DFT results

delta-Y₂S₃ was studied in DFT-LDA, where its volume per atom equals 22.4 Å³ per atom. In experiments on it, the volume is 23.57 Å³/atom (293 K, diffraction).
Within r²SCAN0, A15 V₃Si is found to have a site-resolved spin magnetic moment of V of 0.15 μ_B.